First-principles data

crystal	symmetry	system	functional	remark	result	expt.
cubic Nb4Co4Sn3Pb	P-43m	-	PBEsol	-	a-axis length 5.912 Å	-
RuFeBr6	R3	-	rev-vdW-DF2	doubtful	a-axis length 6.359 Å; c-axis length 17.71 Å; crystallographic density Dx 5.110 g/cm^3; nearest-neighbor distance averaged over all atoms 2.502 Å; mean layer spacing 5.905 Å	-
trigonal Al8P2As3Sb3	P3m1	point defect Ge_As (site 2 of 3), 11.1% Ge	PBE	-	a-axis length 4.119 Å; c-axis length 27.41 Å; mean dopant–neighbour distance over the 4 closest atoms 2.461 Å; volumetric strain based on volume per atom -0.152 %	-
trigonal InGa3S4	P3m1	-	PBE+D3(BJ)	-	a-axis length 3.666 Å; c-axis length 15.67 Å	-
trigonal ZrMoS3Te	P3m1	point defect I_S (site 3 of 6), 16.7% I	PBE+D3(BJ)	-	a-axis length 3.469 Å; c-axis length 25.34 Å; mean dopant–neighbour distance over the 3 closest atoms 2.815 Å; volumetric strain based on volume per atom 5.461 %	-
hexagonal YNi4B	P6/mmm	-	PBEsol	-	a-axis length 4.915 Å; c-axis length 6.866 Å	-
double perovskite Ba2MgWO6	Fm-3m	-	PBE	-	a-axis length 8.193 Å	a = 8.108 Å (diffraction)
InGaO3	R-3	F substituting for O, 1 in 24	PBE	-	a-axis length 5.332 Å; c-axis length 14.40 Å; mean dopant–neighbour distance over the 4 closest atoms 2.291 Å; volumetric strain based on volume per atom 1.742 %	-
Ti6CN5	Cmmm	-	PBE	-	a-axis length 4.255 Å; unit-cell edge length b 12.81 Å; c-axis length 4.256 Å; crystallographic density Dx 5.286 g/cm^3; nearest-neighbor distance averaged over all atoms 2.120 Å; minimum interatomic distance 2.105 Å	-
trigonal Cd2HgS3	P3m1	point defect Cu_Hg, 1 in 4	PBE	-	a-axis length 4.155 Å; c-axis length 10.18 Å; mean dopant–neighbour distance over the 4 closest atoms 2.336 Å; volumetric strain based on volume per atom -3.436 %	-
monoclinic Pb2GeS4	P21/c	-	PBEsol	-	a-axis length 7.852 Å; unit-cell edge length b 9.181 Å; c-axis length 10.78 Å	-
ScSnSe2I	I-4m2	In substituting for Sn, 1 in 5	PBE	-	a-axis length 4.489 Å; c-axis length 16.83 Å; mean dopant–neighbour distance over the 6 closest atoms 3.073 Å; volumetric strain based on volume per atom -0.881 %	-